Simulation summary

AlBNSb (R3m) by r2SCAN -> E<sub>form</sub> 0.05 eV atom⁻¹
KFeTi<sub>2</sub>F<sub>11</sub> (potassium iron titanium fluoride) (C2/m) by PBE+U -> net spin moment 0.27 Bohr magnetons per atom
MoTe<sub>2</sub> (molybdenum telluride), two-dimensional structure, biaxial strain ε<sub>∥</sub> = +1.2% by PBEsol -> electron affinity 3.88 eV
CoCl2, sheet by PBEsol -> unit-cell edge length a 3.423 angstrom, nearest-neighbor distance averaged over all atoms 2.384 angstrom, thickness between the outermost atoms 2.668 angstrom, distance from cobalt to the closest atom in its first coordination shell 2.384 angstrom, distance from cobalt to the furthest atom in its first coordination sphere 2.384 angstrom
NbW (Cmmm) by WC -> density of states within about 0.2 eV of the Fermi energy 0.603 states/eV per atom, Fermi-surface average of v<sub>F</sub> 7.744 10⁵ m/s
tetradymite-type Sb<sub>2</sub>SeTe<sub>2</sub> (R-3m), biaxially strained by +0.75% in the (0001) plane by MACE-MPA-0+D3(BJ) (machine-learned potential) -> strain energy 0.551 meV atom⁻¹, direction-averaged in-plane stress σ<sub>ip</sub> (positive for tension) 0.391 GPa
Nb-W-Co compound Nb<sub>4</sub>W<sub>2</sub>Co<sub>7</sub> (R-3m) by PBE -> net spin moment 0.04 Bohr magnetons per atom
HfSe<sub>2</sub> (hafnium selenide) (P4<sub>2</sub>/mnm) by PBEsol -> theoretical density 7.374 g/cm^3, nearest-neighbor distance averaged over all atoms 2.604 angstrom, unit-cell edge length a 6.336 angstrom, lattice constant c 3.775 angstrom, mean Hf-site bond distance (CN = 6) 2.631 angstrom; vs experiment: HfSe2 (P-3m1): density = 7.46 g/cm³
TaWSe<sub>4</sub> (tantalum tungsten selenide) (P-6m2), ε_[11-20] = +1%, uniaxial by optB88-vdW -> density of states within about 0.2 eV of the Fermi energy 0.437 states/eV per atom
La2CoO4 (I4/mmm), +2.4% biaxial strain in the (001) plane, other dimensions held by PBEsol -> computed energy band gap 0.00 eV
Ga8N5P3 (P3m1), +1.5% biaxial strain in the (0001) plane by PBE -> V/N 15.2 Å3/atom
Ru-Co-Ni-Al compound Ru<sub>4</sub>CoNiAl<sub>6</sub> (Cmmm), biaxially strained by +1% in the (001) plane by PBEsol -> V/N 12.8 Å3/atom
C<sub>3</sub>Si (P3m1), +2.4% shear deformation between [0001] and [1-100] by Tersoff (force field) -> strain energy 3.182 meV atom⁻¹, shear stress σ<sub>s</sub> 4.821 GPa
SnS<sub>2</sub> (tin sulfide) (I-42d) by HSE06 -> computed energy band gap 2.64 eV; vs experiment: SnS2 (CdI2 type, berndtite, P-3m1): band gap = 2.2 eV
L12 Ni<sub>3</sub>Pt (Pm-3m) by r2SCAN -> net spin moment 0.71 Bohr magnetons per atom; vs experiment: saturation moment per atom = 0.415 μB (Cu3Au type, 0 K, ordered state)
InC (indium carbide) (Fm-3m) by PBEsol -> V/N 13.5 Å3/atom
HfZr<sub>3</sub>Mo<sub>2</sub>N<sub>6</sub> (hafnium zirconium molybdenum nitride) (P-3m1), ε<sub>biax</sub> = +1% in the (11-20) plane, all other strains zero by PBEsol -> nearest-neighbor distance averaged over all atoms 2.244 angstrom, distance from zirconium to the closest atom in its first coordination shell 2.309 angstrom, distance from zirconium to the furthest atom in its first coordination sphere 2.332 angstrom
NbSTe (R3m) by r2SCAN+rVV10 (remark: doubtful: it includes the strain energy of another functional's geometry) -> E<sub>form</sub> -0.86 eV atom⁻¹
Nb-Re compound NbRe<sub>2</sub> (I4/mmm) by revTPSS -> E<sub>form</sub> 0.02 eV atom⁻¹
Cd4CuGaO6 (P2/m), at 6 GPa by r2SCAN -> computed energy band gap 0.00 eV
RbLiTa2O6 (R32) by PBEsol -> V/N 12.4 Å3/atom
MgB<sub>2</sub>ZrO<sub>6</sub> (R-3) by PET-OMat-S (machine-learned potential) -> V/N 10.2 Å3/atom
Pr<sub>3</sub>ZnC (praseodymium zinc carbide) (Pm-3m) by SevenNet-l3i5 (machine-learned potential) -> polycrystalline shear modulus in the Voigt-Reuss-Hill approximation 29.85 GPa, VRH-averaged elastic modulus E 78.80 GPa, elastic modulus C<sub>11</sub> 135.3 GPa, elastic modulus C<sub>12</sub> 41.74 GPa, elastic modulus C<sub>44</sub> 21.92 GPa, ν<sub>H</sub> 0.320
Ga<sub>3</sub>AsSb<sub>2</sub> (I-4m2) by LDA -> theoretical density 5.649 g/cm^3, nearest-neighbor distance averaged over all atoms 2.542 angstrom, unit-cell edge length a 4.189 angstrom, lattice constant c 17.68 angstrom, mean Ga-site bond distance (CN = 4) 2.562 angstrom
CoPd<sub>3</sub>Ni<sub>2</sub>Si<sub>3</sub> (cobalt palladium nickel silicide) (I-4m2), under 3 GPa pressure by PBEsol -> V/N 13.8 Å3/atom
ordered InP<sub>0.75</sub>As<sub>0.25</sub> (Amm2) by PBE+SOC -> computed energy band gap 0.20 eV
WReTe<sub>4</sub> (tungsten rhenium telluride) (P-6m2) by r2SCAN+rVV10 -> V/N 26.2 Å3/atom
ordered Sn<sub>1.5</sub>Ge<sub>1.5</sub>N<sub>4</sub> (R-3m), biaxially strained by +2.25% in the (0001) plane by PBEsol -> conduction-band effective mass 0.10 m_e
BaSnS<sub>2</sub> (barium tin sulfide) (P2<sub>1</sub>/c) by PET-OMat-S (machine-learned potential) -> V/N 31.0 Å3/atom; vs experiment: volume = 28.57 Å³/atom (diffraction)
NaCl-type LaSe by MS2 -> V/N 27.9 Å3/atom; vs experiment: volume = 27.60 Å³/atom (diffraction)
B<sub>4</sub>N<sub>2</sub>AsP (P1) by PBEsol -> distance from phosphorus to the furthest atom in its first coordination sphere 2.001 angstrom
TaNbC (tantalum niobium carbide) (P3m1), P3m1-ordered, unlike-pair fraction 17% by PET-OMat-S (machine-learned potential) -> total energy with respect to the P3m1 configuration with 33% unlike-atom pairs 2.124 meV atom⁻¹